We ran rev-vdW-DF2 on monoclinic SnPt2S2Se4 (Cm, no. 8) (remark: doubtful: the gap is so narrow that the bands may be crossed or inverted) and found that its calculated direct band gap is 0.664 eV.

We ran hybrid DFT (HSE06) on Li2MgSnS4 (I-4) and found that its calculated direct band gap is 3.712 eV and its hole effective mass (harmonic mean over directions) is 0.804 m_0.

When cubic LiNbFeSn (F-43m, no. 216) (biaxial ε∥ = -0.5%, (001) plane) is calculated with MS2, the calculated direct band gap is 1.359 eV.

We ran r²SCAN+D3(BJ) on WSSe (Pm) (+1.5% uniaxial strain along [001]) and found that its calculated direct band gap is 1.377 eV. When WSSe (alloy, P63/mmc) is measured, the optical gap is 1.77 eV (1 layer, micro-photoluminescence peak).